Computed values

In2ZrBr6 (I4/m) by r2SCAN+rVV10 => atomic volume 31.4 Å^3/atom
CsPd2H4 (P4/mmm) by r2SCAN => atomic volume 18.1 Å^3/atom
RbHgF<sub>3</sub> (P6<sub>3</sub>/mmc, No. 194) by r2SCAN => atomic volume 21.0 Å^3/atom [observed: RbHgF3 (Pm-3m): volume 17.86 Å³/atom (diffraction)]
Lu<sub>2</sub>OsCF<sub>2</sub> (Immm, No. 71) by r2SCAN+rVV10 => atomic volume 14.0 Å^3/atom
ReO2 (P42/mnm) by r2SCAN => atomic volume 10.8 Å^3/atom [observed: ReO2 (Pbcn): volume 10.41 Å³/atom (diffraction)]
TiGe<sub>2</sub>F<sub>6</sub> (C2/m, No. 12) by r2SCAN+D4 => atomic volume 16.2 Å^3/atom
K2AuP (Cmcm) by r2SCAN+rVV10 => atomic volume 27.2 Å^3/atom [observed: volume 27.90 Å³/atom (diffraction)]
Ba<sub>3</sub>ThB<sub>24</sub> (Im-3m, No. 229) by r2SCAN => atomic volume 10.7 Å^3/atom